DFT results

When YbFCl in P4/nmm (under 6 GPa) is calculated with r2SCAN meta-GGA (remark: doubtful: two programs disagree under PBEsol), the volume is 15 Å³/atom. In experiments on unstrained AlFe2B2 (Cmmm), the ordered moment is 1.19 μB (powder, for Fe, 2 K, saturation magnetization per Fe atom). We ran SCAN on AlFe₂B₂ in Cmmm (ε_[100] = +1.2%, uniaxial) and found that its density of states within about 0.2 eV of the Fermi level is 0.158 states/eV per atom, its spin polarisation near the Fermi level is 49.38 % and its largest spin moment on one atom is 1.597 μB. Experiment gives USb2 (P4/nmm) an ordered moment of 1.9 μB (ZrSiS type, for U). When USb2 in P4/nmm is calculated with DFT (PBEsol) (remark: not the ground state), the density of states within about 0.2 eV of the Fermi level is 2.628 states/eV per atom, the largest spin moment on one atom is 1.700 μB and the energy relative to the Pnma structure is -37.60 meV/atom. We ran SevenNet-l3i5 (machine-learned potential) on ReW₃O₁₂ in I4mm (remark: doubtful; without LO-TO splitting) and found that its highest zone-center phonon is 1021 cm-1. When HgCdSeTe in Pmm2 is calculated with r2SCAN meta-GGA, the volume is 32 Å³/atom. When CoSrNaH₆ in F4̄3m is calculated with DFT (PBEsol) (remark: without LO-TO splitting), the highest zone-center phonon is 1854 cm-1. When Fe₂UP₂ in P4/nmm is calculated with r2SCAN meta-GGA (remark: doubtful: the cell isn't fully relaxed), the magnetic moment is 0.7 μB/atom. When Lu₃O₄At in P4/mmm is calculated with HSE06 hybrid DFT, the volume is 18 Å³/atom. We ran HSE06 hybrid DFT on BiMgTlI₆ in P312 and found that its formation energy is -0.9 eV/atom. When AlIn₅As₂P₄ in P1 ((010) plane strained biaxially by +1%, remaining dimensions unchanged) is calculated with DFT (PBEsol), the hole mass (harmonic mean over directions) is 0.135 m_e, the energy relative to the unstrained cell is 1.942 meV/atom and the mean in-plane stress, positive in tension is 1.460 GPa. When InAgSb in I4mm is calculated with rev-vdW-DF2, the density of states within about 0.2 eV of the Fermi level is 0.465 states/eV per atom and the mean Fermi velocity is 8.181 10⁵ m/s. When gamma-trititanium pentoxide (ε_[100] = -2.4%, uniaxial) is calculated with PET-MAD-S 1.6 (machine-learned potential), the energy relative to the unstrained cell is 2.392 meV/atom and the uniaxial stress, positive in tension is -2.962 GPa. When Ga₂Ni₃Sc in P6₃/mmc (ε_[0001] = -2%, uniaxial) is calculated with DFT (PBEsol), the density of states within about 0.4 eV of the Fermi level is 0.503 states/eV per atom, the energy relative to the unstrained cell is 2.682 meV/atom and the uniaxial stress, positive in tension is -3.461 GPa. We ran HSE06 hybrid DFT on Ga₂LaAg₃O₆ in C2/m (ε_[100] = -2%, uniaxial) and found that its calculated band gap is 2.3 eV. When RbSeO₂F in P2₁/m (+0.8% (001) biaxial strain) is calculated with HSE06 hybrid DFT, the lattice constant a is 4.696 Å, the lattice constant b is 6.380 Å, the lattice constant c is 7.577 Å, the density is 3.314 g/cm³, the mean distance to the nearest neighbour is 1.957 Å and the shortest distance from F to its first shell of neighbours is 1.863 Å. When CuYO₃ in R3̄c is calculated with r2SCAN meta-GGA, the volume is 11 Å³/atom.